## SnGeSi$_{10}$ (Cm), -3.6% biaxial strain parallel to (010)
GGA-PBE results
lattice parameter a: 19.80 Å
cell length b: 4.034 Å
c-axis length: 6.592 Å
density: 3.159 g/cm3
average nearest-neighbor distance: 2.329 Å
min. Sn–1NN distance: 2.497 Å

## Zr$_{4}$IrCu$_{3}$ (P4/mmm)
GGA-PBEsol results
lattice parameter a: 6.470 Å
c-axis length: 3.244 Å
density: 9.146 g/cm3
average nearest-neighbor distance: 2.803 Å

## palladium diphosphide (C2/c), +1.5% biaxial strain parallel to (001)
GGA-PBEsol results
lattice parameter a: 6.879 Å
cell length b: 5.933 Å
c-axis length: 5.823 Å
density: 5.599 g/cm3
average nearest-neighbor distance: 2.259 Å
min. Pd–1NN distance: 2.337 Å
expt.: unstrained PdP2 (monoclinic, C2/c): density = 5.631 g/cm³ (single crystal, X-ray density, single-crystal X-ray diffraction)

## w-boron nitride
GGA-PBE results
lattice parameter a: 2.555 Å
c-axis length: 4.225 Å
density: 3.450 g/cm3
average nearest-neighbor distance: 1.567 Å
min. B–1NN distance: 1.567 Å
distance from B to its farthest first-shell neighbor: 1.583 Å
expt.: a = 2.55, c = 4.213 Å (w-BN, 298 K, X-ray structural analysis), density = 3.49 g/cm³ (wurtzite, 296 K)

## SnSiGe2 (P3m1), +0.8% biaxial strain in the (0001) plane
GGA-PBE results
lattice parameter a: 4.214 Å
c-axis length: 20.42 Å
density: 4.632 g/cm3
average nearest-neighbor distance: 2.512 Å
min. Sn–1NN distance: 2.621 Å
distance from Sn to its farthest first-shell neighbor: 2.689 Å

## ZrN (P63/mmc)
GGA-PBEsol results
lattice parameter a: 3.165 Å
c-axis length: 5.441 Å
density: 7.404 g/cm3
average nearest-neighbor distance: 2.278 Å
expt.: ZrN (cubic, Fm-3m): density = 7.32 g/cm³ (293 K)

## TaMo$_{3}$ (Pm-3n)
GGA-PBEsol results
lattice parameter a: 5.059 Å
density: 12.02 g/cm3
average nearest-neighbor distance: 2.604 Å

## Ga3PSb2 (Imm2)
r²SCAN results
lattice parameter a: 4.177 Å
cell length b: 12.52 Å
c-axis length: 5.892 Å
density: 5.215 g/cm3
average nearest-neighbor distance: 2.464 Å
min. Ga–1NN distance: 2.364 Å

## hafnium zirconate (Pc), +0.8% biaxial strain parallel to (001)
r²SCAN results
lattice parameter a: 5.109 Å
cell length b: 5.084 Å
c-axis length: 5.226 Å
density: 8.167 g/cm3
average nearest-neighbor distance: 2.069 Å
min. Zr–1NN distance: 2.044 Å

## SnCdO$_{2}$ (P4mm), at 1 gigapascals
rev-vdW-DF2 results
lattice parameter a: 3.971 Å
c-axis length: 13.94 Å
density: 5.963 g/cm3
average nearest-neighbor distance: 2.217 Å
min. Cd–1NN distance: 2.162 Å
distance from Cd to its farthest first-shell neighbor: 2.258 Å

## Sr$_{3}$VRhO$_{6}$ (R-3c)
PBE+U results
lattice parameter a: 9.730 Å
c-axis length: 11.02 Å

## elemental bismuth-IV
GGA-PBE results
lattice parameter a: 11.50 Å
cell length b: 6.756 Å
c-axis length: 6.696 Å
density: 10.67 g/cm3
average nearest-neighbor distance: 3.334 Å
minimum distance from Bi to any other atom: 3.297 Å
expt.: Bi (Cmce): a = 4.53, c = 4.87 Å (film, 1 layer, 295 K, STM, on the paper's own axes); Bi (R-3m): density = 9.78 g/cm³ (printed as specific gravity)

## BAlNP (R3m), +1% biaxial strain parallel to (0001)
GGA-PBEsol results
lattice parameter a: 3.190 Å
c-axis length: 15.85 Å
density: 2.953 g/cm3
average nearest-neighbor distance: 1.773 Å
min. N–1NN distance: 1.591 Å
distance from N to its farthest first-shell neighbor: 1.591 Å

## TiTa2NbC4 (P2/m), -0.75% biaxial strain in the (001) plane
r²SCAN results
lattice parameter a: 5.394 Å
cell length b: 3.119 Å
c-axis length: 5.459 Å
density: 10.54 g/cm3
average nearest-neighbor distance: 2.205 Å
min. Ta–1NN distance: 2.202 Å

## rhombohedral DyCo₂Ni (R3̄m)
GGA-PBE results
lattice parameter a: 4.899 Å
c-axis length: 24.83 Å

## B2 cobalt monoaluminide
GGA-PBE results
lattice parameter a: 2.851 Å
density: 6.156 g/cm3
average nearest-neighbor distance: 2.469 Å
min. Co–1NN distance: 2.469 Å
distance from Co to its farthest first-shell neighbor: 2.469 Å
expt.: a = 2.86 Å (CsCl type), density = 6.07 g/cm³ (pycnometric)